* LiNa₂SbSe₄ (I4̄), on the lattice of Na2LiPSe4: CAM-B3LYP theoretical smallest direct gap 4.953 eV
* MgIn2GeN4 (I-42m): DFT (PBEsol) (remark: doubtful) static dielectric constant 12
* Cl₃GeNa (R3c), +0.75% biaxial strain in the (0001) plane: r2SCAN meta-GGA (remark: without LO-TO splitting) highest zone-center phonon 310 cm⁻¹
* AlInSc₃Zn (I4/mmm): BEEF-vdW volume 20 Å³ per atom
* MgBeGe2P4 (I-4), on the lattice of MgBeSn2P4: r2SCAN meta-GGA mean distance to the nearest neighbour 2.389 Å, mean distance from the Ge site to its 4 nearest neighbours 2.426 Å
* ClI₄Rb₅ (Immm): DFT (PBEsol) electron effective mass 0.34 electron masses
* Ca2AlGeP (P21/m): DFT-LDA (remark: doubtful: it includes the strain energy of another functional's geometry) formation energy -0.8 eV per atom
* Lu2MoO6 (I-42m): DFT (PBEsol) elastic constant C33 229.5 GPa, elastic constant C44 38.60 GPa, Poisson's ratio (Hill average) 0.353, longitudinal speed of sound in a polycrystal 5.199 km/s, transverse speed of sound in a polycrystal 2.476 km/s, elastic Debye temperature 349.7 K
* ITeY (Pmmn): PET-OMAD-S+D3(BJ) (machine-learned potential) lowest optical phonon at the zone centre (negative if imaginary) 35.83 cm⁻¹
* Al₂CuNi₃ (P3m1): DFT (PBEsol) magnetic moment 0.0 μB per atom
* AgAl₆Cu (P4/mmm): r2SCAN meta-GGA volume 16 Å³ per atom
* Cu2SiS3 (Cmc21): DFT (PBEsol) theoretical band gap 1.2 eV; vs experiment: Cu2SiS3 (phase not stated): band gap = 2.56 eV
* AgBaBi (P6₃/mmc): HISS theoretical smallest direct gap 0.273 eV
* MoPt2-type VPt2 (Immm): r2SCAN meta-GGA formation energy -0.6 eV per atom; vs experiment: formation enthalpy = -111.6 kJ/mol (direct synthesis calorimetry at 1473 K)
* Na₂SSb₂SeTe₂ (P1): r2SCAN meta-GGA formation energy -0.6 eV per atom
* AsTi (P6₃/mmc), +1.5% uniaxial strain along [11-20]: DFT-LDA density of states within about 0.2 eV of the Fermi level 0.425 states/eV per atom, energy relative to the unstrained cell 1.774 meV/atom, uniaxial stress, positive in tension 2.286 GPa
* sulvanite Cu3NbTe4 (P-43m): r²SCAN+SOC formation energy -0.4 eV per atom
* BiO₅SbSi (Cm): HSE06 hybrid DFT (remark: doubtful: it includes the strain energy of another functional's geometry) energy of mixing from Bi2SiO5 and Sb2SiO5 in the Cmc21 structure 2.800 meV/atom
* MoPRu (P6̄2m), on the lattice of ZrRuP: PBEsol+DMFT largest lasting moment of a d shell in the paramagnet 0.393 μB, largest instantaneous moment of a d shell 1.859 μB, mass enhancement of the quasiparticles 1.324
* Ir₃Ni₂ (C2/m): PET-OMat-S (machine-learned potential) shear modulus (Hill average) 133.6 GPa, Young's modulus (Hill average) 344.5 GPa, Poisson's ratio (Hill average) 0.289, longitudinal speed of sound in a polycrystal 5.060 km/s, transverse speed of sound in a polycrystal 2.757 km/s, elastic Debye temperature 388.3 K
* AlB₇Zr₄ (P6̄m2): DFT (PBEsol) (remark: doubtful: the cell and its end members may not have kept one structure) energy of mixing from ZrB2 and ZrAl2 in the P6/mmm structure 162.5 meV/atom
* Al2S2Se (Cc): r2SCAN meta-GGA theoretical band gap 3.4 eV
* AlMnPtRu (F4̄3m): r2SCAN meta-GGA elastic constant C12 157.0 GPa, elastic constant C44 132.8 GPa, largest spin moment on one atom 3.780 μB, Poisson's ratio (Hill average) 0.282, longitudinal speed of sound in a polycrystal 5.526 km/s, transverse speed of sound in a polycrystal 3.042 km/s
* wurtzite SZn, +1% biaxial strain in the (10-10) plane: HSE06 hybrid DFT theoretical band gap 3.2 eV; vs experiment: unstrained SZn (2H, P63mc): band gap = 3.91 eV (2 K, gap at Gamma)
* AlCdGaNa₂Se₈Zn₃ (P1), on the lattice of Na2CdZn3AlGaS8: r2SCAN meta-GGA (remark: doubtful: this method may have relaxed the cell to another structure than the given one; without LO-TO splitting) highest zone-center phonon 422 cm⁻¹
* Ag₃O₄P (P3̄m1): HSE06+D3(BJ) theoretical smallest direct gap 2.143 eV
* BeHgTe₃Zn (Imm2): r2SCAN meta-GGA hole mass (harmonic mean over directions) 0.208 m_e
* CsScSeTe (R3m): DFT (PBEsol) (remark: without LO-TO splitting) highest zone-center phonon 250 cm⁻¹
* AuLuSi (P6₃/mmc), on the lattice of LaAuSi: r²SCAN+D3(BJ) density of states within about 0.2 eV of the Fermi level 0.414 states/eV per atom
* Nb₂SnTi (Ama2): SevenNet-0 (machine-learned potential) lowest optical phonon at the zone centre (negative if imaginary) 95.14 cm⁻¹
* Li5Cl4F (R-3m): vdW-DF2 formation energy -2.3 eV per atom
* In3GaAs3Sb (Pm), +1.5% uniaxial strain along [001], other dimensions held: DFT (PBEsol) lowest optical phonon at the zone centre (negative if imaginary) 32.32 cm⁻¹